SrCaNiZn (space group R3m, rhombohedral) by AM05 -> volume 27.4 Å³/atom
MgTi5 (space group P-6m2, hexagonal) by PET-OMat-S (machine-learned potential) -> volume 18.1 Å³/atom
AlGa4P2As3 (space group Cm, monoclinic) by GFN1-xTB (tight binding) -> volume 23.0 Å³/atom
La2Ru2Cd (space group Immm) by DFT (PBEsol) -> volume 22.2 Å³/atom
Sc2Ag2CrW3O16 (space group P-4m2) by hybrid DFT (HSE06) -> volume 13.6 Å³/atom
TaMo2 (space group P4/mmm, tetragonal) by SevenNet-0 (machine-learned potential) -> volume 16.7 Å³/atom
In4AlP4Sb (space group Imm2) by PET-OMat-S (machine-learned potential) -> volume 26.9 Å³/atom
MnCo2PtNi4 (space group P-4m2, tetragonal) by DFT (PBEsol) -> volume 11.2 Å³/atom
NiSe (space group P6_3/m, hexagonal) by MACE-MPA-0 (machine-learned potential) -> volume 21.1 Å³/atom; vs measured: NiSe (P63/mmc): volume = 15.55 Å³/atom (diffraction)
LiNbO3-type TiNiO3 by DFT (PBEsol) (remark: not the ground state) -> volume 9.8 Å³/atom; vs measured: TiNiO3 (R-3): volume = 10.08 Å³/atom (diffraction)
WMn2Ga (space group P4/mmm, tetragonal) by PET-OMat-S (machine-learned potential) -> volume 13.0 Å³/atom
RbBrF (space group I4/mmm, tetragonal) by r2SCAN+D4 -> volume 26.4 Å³/atom
marcasite-type RuN2 by MACE-MPA-0 (machine-learned potential) -> volume 9.4 Å³/atom
L21 VRu2Ga by PET-MAD-S 1.6 (machine-learned potential) -> volume 13.4 Å³/atom
La2PdIn2 (space group C2/m, monoclinic) by PET-OMat-S (machine-learned potential) -> volume 29.3 Å³/atom
Bi2O2Se (space group I4/mmm, tetragonal) by SG4 -> volume 18.1 Å³/atom; vs measured: volume = 18.49 Å³/atom (diffraction)
MgCdTe2 (space group C2/m) by DFT (PBEsol) -> volume 26.5 Å³/atom
ZrSc2Ir6Co3 (space group C2/m, monoclinic) by DFT (PBEsol) -> volume 14.1 Å³/atom
Au4Sn2Bi3 (space group C2/m, monoclinic) by DFT (r2SCAN) -> volume 25.1 Å³/atom
LuCuCoAsP (space group C222_1, orthorhombic) by DFT (r2SCAN) -> volume 14.8 Å³/atom
RaPbTeO6 (space group P312, trigonal) by DFT (PBEsol) -> volume 17.2 Å³/atom
NaH (space group Fm-3m, cubic) by DFT (r2SCAN) -> volume 13.7 Å³/atom; vs measured: volume = 14.53 Å³/atom (diffraction)
TiCo3Al2 (space group Cmmm, orthorhombic) by DFT (PBEsol) -> volume 11.7 Å³/atom
InGa4NAs4 (space group R3m) by DFT (PBEsol) -> volume 21.1 Å³/atom